DFT results

GeSi6C (P3m1), +1.5% isotropic strain within the (0001) plane by r2SCAN -> atomic volume 18.4 Å³/atom
solid hydrogen peroxide (HO), under an applied pressure of 2 GPa by vdW-DF-cx -> atomic volume 6.7 Å³/atom; vs measured: HO (P41212) at ambient pressure: volume 8.24 Å³/atom (diffraction)
NiTlF6 (R-3) by PET-OMat-S (machine-learned potential) -> atomic volume 14.2 Å³/atom
magnesium telluride (F-43m), +2.4% isotropic strain within the (001) plane by LDA -> atomic volume 32.6 Å³/atom; vs measured: unstrained MgTe (P63mc): volume 33.00 Å³/atom (diffraction)
Al4Ir5RuMo2 (I4/mmm) by r2SCAN -> atomic volume 13.8 Å³/atom
chalcopyrite silver aluminum diselenide (I-42d), uniaxially strained by +1% along [100] by PBEsol -> atomic volume 24.1 Å³/atom; vs measured: unstrained AgAlSe2 (I-42d): volume 23.83 Å³/atom (diffraction)
Mo4Si2CN (P-3m1) by r2SCAN -> atomic volume 12.6 Å³/atom
CdPb2S2Se (P3m1) by LDA -> atomic volume 23.9 Å³/atom
ordered Cs0.5Rb0.5Al0.5In0.5O2 (P2/m) by r²SCAN+D3(BJ) -> atomic volume 14.6 Å³/atom
ordered KTaSe0.5S1.5 (P3m1) by PBEsol -> atomic volume 20.0 Å³/atom
GaNiIr2 (P4/mmm) by r2SCAN -> atomic volume 13.0 Å³/atom
AlAuSc2 (P4/mmm) by AM05 -> atomic volume 19.1 Å³/atom
NbNi2 (P6/mmm) by HSE06 -> atomic volume 12.8 Å³/atom
InTi4O2S (P-6m2) by r²SCAN+rVV10 -> atomic volume 13.3 Å³/atom
TaAsO5 (P4/nmm) by r2SCAN -> atomic volume 12.8 Å³/atom
MgCa2NSb (P4/mmm) by SCAN -> atomic volume 20.6 Å³/atom